Computed values

Crystal; Symmetry; Theory; Volume per atom [A^3/atom]; expt.
cubic Na4Si23; Pm-3n; DFT-r2SCAN; 20; volume 19.64 Å³/atom (diffraction)